When Al3AsSb2 (P3m1) (+3% isotropic strain within the (11-20) plane) is calculated with DFT (LDA), the wavenumber of the lowest-lying optical phonon at the Brillouin zone centre (negative if imaginary) is 50.38 1/cm.

We ran DFT (PBE) on InGa3Al2N6 (Cm) and found that its calculated smallest valence-to-conduction band gap at the same k-point is 2.046 eV.

When ordered Zr0.5Ti0.5N (Cmmm) (+0.5% isotropic strain within the (010) plane) is calculated with DFT (LDA), the calculated electronic band gap is 0.0 eV.

We ran PET-OMAD-S (machine-learned potential) on ordered Sc0.8Ga0.2N (C2/m) (remark: without LO-TO splitting) and found that its highest phonon wavenumber at q = 0 (without LO–TO splitting) is 626 1/cm.

When ordered Hf0.5Zr0.5O2 (P-4m2) (+3% isotropic strain within the (100) plane) is calculated with DFT (PBEsol) (remark: without LO-TO splitting), the highest phonon wavenumber at q = 0 (without LO–TO splitting) is 645 1/cm.

We ran AM05 on ZnNi2O4 (Fd-3m) (spins ferromagnetic) and found that its total magnetic moment per atom is 0.3 μB per atom.

We ran SevenNet-l3i5 (machine-learned potential) on SiGe7 (P-43m) (-1% biaxial strain in the (001) plane) and found that its strain energy per atom is 1.547 meV per atom and its average in-plane stress (tensile positive) is -1.074 GPa.

When Bi2TeSe (P3m1) (-1% biaxial strain in the (0001) plane) is calculated with GFN1-xTB (tight binding), the volume per atom is 29 Å³/atom.

When LuIn2Al (P4/mmm) is calculated with DFT (PBEsol) (remark: without LO-TO splitting), the highest phonon wavenumber at q = 0 (without LO–TO splitting) is 214 1/cm.

We ran DFT (r2SCAN) on GeSc2Se2Te2 (Imm2) (-3% isotropic strain within the (001) plane) and found that its calculated smallest valence-to-conduction band gap at the same k-point is 0.345 eV.

We ran PBE+U on Na2NiC2O6 (R-3) and found that its E_form is -1.9 eV/atom.

When ordered W0.75Mo0.25STe (Pm) is calculated with DFT (PBEsol), the DOS within ~0.4 eV of EF is 0.321 states/eV per atom.

When Cr2CoPd (P4/mmm) is calculated with DFT (LDA) (remark: doubtful), the calculated electronic band gap is 0.0 eV.

When ordered WSe0.5Te1.5 (P3m1) is calculated with rVV10, the volume per atom is 25 Å³/atom.

When BaMnSb2 (I4/mmm) is calculated with DFT (r2SCAN), the a-axis length is 4.477 angstrom, the lattice constant c is 24.75 angstrom, the theoretical density is 5.835 g cm⁻³, the nearest-neighbor distance averaged over all atoms is 3.070 angstrom, the min. Mn–1NN distance is 2.769 angstrom and the largest Mn–ligand distance in the first coordination shell is 2.769 angstrom. When it is measured, a = 4.53, c = 24.34 Å (diffraction).

We ran GFN1-xTB (tight binding) on Pb6HgZnTe8 (P2/m) and found that its wavenumber of the lowest-lying optical phonon at the Brillouin zone centre (negative if imaginary) is 33.87 1/cm.

We ran SevenNet-0+D3(BJ) (machine-learned potential) on MgSn2ZnO4 (P4mm) and found that its wavenumber of the lowest-lying optical phonon at the Brillouin zone centre (negative if imaginary) is -30.65 1/cm.

When NiAs-type MoN (P63/mmc) (-0.75% uniaxial strain along [1-100]) is calculated with DFT (r2SCAN), the calculated electronic band gap is 0.0 eV. In experiments on unstrained MoN (P63mc), the band gap is 0 eV (a metal, no gap).

We ran DFT (PBEsol) on Mn3Zn (I4/mmm) and found that its volume per atom is 12 Å³/atom.

When MnNiP (Pnma) is calculated with DFT (r2SCAN), the total magnetic moment per atom is 1.0 μB per atom.

When Hf5S6Se2Te2 (Cm) is calculated with optB88-vdW, the calculated electronic band gap is 0.0 eV.

We ran DFT (LDA) on KLiPdBr4 (Pmmm) and found that its E_form is -1.3 eV/atom.

When Sr2ZnN2 (I4/mmm) (+1% biaxial strain in the (100) plane) is calculated with DFT (PBEsol) (remark: without LO-TO splitting), the highest phonon wavenumber at q = 0 (without LO–TO splitting) is 646 1/cm.

When CaMnPb2 (I-4m2) is calculated with DFT (PBE), the volume per atom is 27 Å³/atom.